DFT results

formula & symmetry & case & method & remark & formation energy [eV per atom] & experiment \\
\hline
Mo₂V₂SeTe₇ & P3m1, no. 156 & - & rVV10 & - & -0.25 & - \\
HfZr₇C₂N₆ & Pm, no. 6 & - & DFT (r2SCAN) & - & -1.79 & - \\
Ge4SeS3 & R3m & - & rev-vdW-DF2 & - & -0.40 & - \\
scandium indium nitride ScInN₂ & P2/m, no. 10 & - & DFT (r2SCAN) & doubtful: it includes the strain energy of another functional's geometry & -1.04 & - \\
In₄As₃P & P4̄3m, no. 215 & - & LAK & - & -0.45 & - \\
TaMo3N4 & P-6m2 & - & DFT (PBE) & doubtful: it includes the strain energy of another functional's geometry & -0.60 & - \\
Rb₂BiAsO₆ & Fm3̄m, no. 225 & - & DFT (r2SCAN) & - & -1.22 & - \\
hafnium zirconium oxide HfZrO₄ & Pc, no. 7 & - & DFT (PBE) & doubtful: it includes the strain energy of another functional's geometry & -3.49 & - \\
Si₇C & P4̄3m, no. 215 & - & DFT (r2SCAN) & doubtful: it includes the strain energy of another functional's geometry & 0.18 & - \\
palladium selenide PdSe₂ & Pa3̄, no. 205 & - & SevenNet-l3i5 (machine-learned potential) & - & -0.25 & - \\
α-PbO2-type GeO2 & Pbcn & - & SCAN & doubtful: it includes the strain energy of another functional's geometry & -1.82 & GeO2 (phase not stated): formation enthalpy = -131.7 kcal/mol (298 K) \\
CdP₂SnS₆ & R3̄, no. 148 & sheet, 1 layer & DFT (r2SCAN) & doubtful: it includes the strain energy of another functional's geometry & -0.44 & - \\
Bi₃SbTe₆ & Cm, no. 8 & sheet, 1 layer & PET-OMAD-S+D3(BJ) (machine-learned potential) & - & -0.05 & - \\
In3Ga3P2As4 & C222 & - & DFT (PBE) & - & -0.28 & - \\
beryllium mercury zinc telluride BeHg₂Zn₂Te₅ & R3m, no. 160 & - & PET-MAD-S 1.6+D3(BJ) (machine-learned potential) & - & -0.34 & - \\
anticotunnite Na₂S & - & - & MACE-MPA-0+D3(BJ) (machine-learned potential) & - & -1.17 & Na2S (Fm-3m): formation enthalpy = -364.8 kJ/mol (298 K) \\
InAlPAs & R3m & - & PET-MAD-S 1.6 (machine-learned potential) & - & -0.48 & - \\
indium sulfide InS & P6₃/mmc, no. 194 & - & PET-OMAD-S+D3(BJ) (machine-learned potential) & - & -0.59 & InS (Pnnm): formation enthalpy = -138.1 kJ/mol (298.15 K) \\
AuCuSnBi intermetallic & P3m1, no. 156 & - & DFT (PBE) & - & -0.05 & - \\
S phase (MgCuAl₂) & - & - & BLYP & doubtful: it includes the strain energy of another functional's geometry & -0.23 & formation enthalpy = -63.22 kJ/mol \\
lanthanum scandium indium oxide La₄Sc₃InO₁₂ & P1̄, no. 2 & - & MACE-MPA-0+D3(BJ) (machine-learned potential) & - & -3.54 & - \\
Pt2GeSi & Pmn21 & - & DFT-LDA & doubtful: it includes the strain energy of another functional's geometry & -0.60 & - \\
gallium aluminum arsenide GaAlAs₂ & Pmn2₁, no. 31 & - & DFT (r2SCAN) & - & -0.54 & - \\
indium gallium oxide In₃GaO₆ & R3, no. 146 & - & SevenNet-0 (machine-learned potential) & - & -1.64 & - \\
Li₄H₈O₄IBr₂Cl & Pm, no. 6 & - & DFT (PBEsol) & - & -1.35 & - \\
Ge₅Si₂C & P3m1, no. 156 & - & PET-OMAD-S (machine-learned potential) & - & 0.27 & - \\
β-Si₃N₄ & P6₃/m, no. 176 & - & optB88-vdW & doubtful: it includes the strain energy of another functional's geometry & -1.30 & formation enthalpy = -828 kJ/mol, or -1.226 eV/atom (powder, 298.15 K, fluorine combustion calorimetry) \\
hafnium zirconium nitride HfZr₃N₄ & Pm3̄m, no. 221 & - & DFT (PBEsol) & - & -1.92 & - \\
Ac4O4BrCl3 & I4mm & - & DFT (PBEsol) & - & -3.20 & - \\
MgAlInTiN₄ & P3m1, no. 156 & - & rSCAN & doubtful: it includes the strain energy of another functional's geometry & -0.90 & - \\
orthorhombic SiP & Cmc2₁, no. 36 & sheet, 1 layer & PBEsol+D3 & doubtful: it includes the strain energy of another functional's geometry & -0.08 & - \\
titanium niobium tin sulfide Ti₂NbSnS₈ & P1̄, no. 2 & - & PBE+D3(BJ) & - & -1.05 & - \\